At the PBEsol level, Mn replacing Cr in Cr1 N2 Ti1 (P4/mmm, #123) (1 in every 8 substituted) shows a density of states within about 0.4 eV of the Fermi level of 0.487 states/eV per atom, a spin polarisation near the Fermi level of 16.40 %, a net spin moment of the cell of 19.24 μB and a largest spin moment on one atom of 2.747 μB.

According to PBE, Br replacing Se (next to 1 Hf and 2 Nb) in a sheet of Hf1 Nb1 Se4 (x_Br = 12.5%) (remark: doubtful: the cells may differ in a second way, such as a distortion that only some of them made, so their differences needn't come from the stated change) has a density of states within about 0.4 eV of the Fermi level of 0.398 states/eV per atom.

In experiments on Fe (δ, Im-3m), the mean surface energy is 2.08 J/m² (at the melting point). According to CHGNet 0.3.0 (machine-learned potential), the (110) surface of bcc Fe (Im-3m) (8.0 Å film) has a surface energy of 1.16 J/m².

At the MACE-MPA-0 (machine-learned potential) level, Bi1 Na1 Y1 (I4/mmm, #139) shows a volume of 28.9 Å³ per atom.

According to r2SCAN, ordered Ge$_{0.25}$Si$_{0.75}$O$_2$ (C2, #5) has a lattice constant a of 7.057 Å, a lattice constant b of 7.050 Å and a lattice constant c of 6.928 Å.

According to PBEsol, As substituting for Si (next to 4 Ni) in CoNi3Si8 (Pmmm) (1 in 16) has a lattice constant a of 3.810 Å, a lattice constant b of 5.399 Å, a lattice constant c of 7.613 Å, a mean distance from the doped site to its 4 nearest neighbours of 2.380 Å and a change in volume per atom of 2.017 %.

According to RPBE, Al2 Co1 Ru1(001) (P2$_1$, #4) (9.3 Å thick film) (remark: doubtful: it includes the strain energy of another functional's geometry) has a surface energy of 2.04 J/m².

According to Tersoff (force field), Si3C (Imm2) has a transverse speed of sound in a polycrystal of 5.707 km/s and an elastic Debye temperature of 772.7 K.

At the r2SCAN level, In3 N8 Sc3 Y2 (Pmm2, #25) shows a volume of 12.7 Å³ per atom.

According to PET-OMat-S (machine-learned potential), Mg2SnSiN4 (I-4) has a volume of 12.5 Å³ per atom.

At the HSE06@PBE level, CaHfO2F2 (R3m) shows a calculated band gap of 7.53 eV.

According to PBE+D4, Al2 As2 In1 P1 (Cm, #8) (remark: doubtful) has a hole mass (harmonic mean over directions) of 0.223 m_e.

In the lab, BaTiO3 (Pm-3m) shows a volume of 12.87 Å³/atom (diffraction). At the PET-OMAD-S (machine-learned potential) level, cubic BaTiO$_3$ (Pm-3m, #221) shows a volume of 12.6 Å³ per atom.

According to PBE, the (010) surface of Nb2AsP (Imm2) (8.6 Å film) has a surface energy of 2.47 J/m².

According to PBEsol, Ge substituting for Al in wurtzite AlN (P63mc) (1 in 24) has a substitution energy of 4.77 eV.

At the PBEsol level, Sr2HfZrO6 (P4/mbm) shows a lattice constant a of 5.725 Å, a lattice constant c of 8.292 Å, a density of 6.610 g/cm³, a mean distance to the nearest neighbour of 2.175 Å and a mean distance from Zr to its 6 nearest neighbours of 2.084 Å.

When Be (hcp, P63/mmc) is measured, the mean surface energy is 1 J/m². According to PBE, Be(11-20) (P6$_3$/mmc, #194) (13.6 Å thick film) has a surface energy of 2.09 J/m².

According to LDA, Pt2Mo-type VNi$_2$(001) (Immm, #71) (3.8 Å thick film) has a density of states within about 0.2 eV of the Fermi level of 1.988 states/eV per atom.

At the PBEsol level, Hf substituting for Ti in TiAg3 (Pm-3m) (25% Hf) shows a lattice constant a of 4.101 Å and a mean distance from the doped site to its 12 nearest neighbours of 2.907 Å.

At the PBE level, a neutral vacant Mg site in Cd2 Mg1 S4 Zn1 (P3m1, #156) (32-atom supercell) (remark: doubtful: the moment doesn't fit the electron count, so bands are partly filled on this k-mesh) shows a calculated widest gap near the Fermi level of 1.587 eV and a calculated gap between filled and empty levels of 0.000 eV.

When bulk ZnSnAs2 (I-42d) is measured, the band gap is 0.7 eV (polycrystal, thermal gap from Arrhenius slope of high-temperature conductivity). At the SCAN level, chalcopyrite ZnSnAs$_2$(110) (10.3 Å thick film) shows a calculated band gap of 0.46 eV.

At the MACE-MPA-0 (machine-learned potential) level, Mg2 O4 Sn1 (Pbam, #55) shows a formation energy of -2.39 eV per atom.

According to PBE+D3(BJ), Hf2 S4 Se2 Zr1 (C2/m, #12) (remark: doubtful) has a mean electronic relative permittivity of 10.76 and a long-wavelength refractive index (mean over directions) of 3.280.

According to r2SCAN, a neutral vacant Y site (3-fold site) in Sc2 Si3 Y2 (P-6m2, #187) (28 atoms per supercell, pure elements as reference) (remark: doubtful: it includes the strain energy of another functional's geometry) has a formation energy of 3.74 eV.

When AlP (F-43m) is measured, the band gap is 2.45 eV (300 K, indirect absorption edge). According to PBE0@PBE, wurtzite AlP (P63mc) has a calculated band gap of 3.34 eV.

According to PBEsol, O replacing N (site 3 of 4) in N8 Sc7 Y1 (C2/m, #12) (x_O = 6.25%) has a density of states within about 0.4 eV of the Fermi level of 0.075 states/eV per atom.

According to LDA, CoAl3 (P4/mmm) has a density of states within about 0.4 eV of the Fermi level of 0.482 states/eV per atom.

According to GFN1-xTB (tight binding), Ti6CN5 (P2/m) has a shear modulus (Hill average) of 108.6 GPa, a Young's modulus (Hill average) of 283.2 GPa and a Poisson's ratio (Hill average) of 0.304.

At the PBEsol level, ordered GaP$_{0.5}$As$_{0.5}$ (P-4m2, #115) shows a formation energy of -0.35 eV per atom.

According to PBEsol, Br1 Cl5 Cs2 Pb2 (I4/mmm, #139) (remark: doubtful: the cell and its end members may not have kept one structure) has an energy of mixing from CsPbBr3 and CsPbCl3 in the Pm-3m structure of 1.405 meV/atom.

According to LDA, a neutral vacant Be site (site 5 of 5) in Be5 O6 Zn1 (Cm, #8) (36 atoms per supercell, pure elements as reference) has a formation energy of 8.72 eV.

According to RPBE, the (010) surface of InAlPAs (Cc) (12.2 Å film) has an ionization energy of 5.22 eV.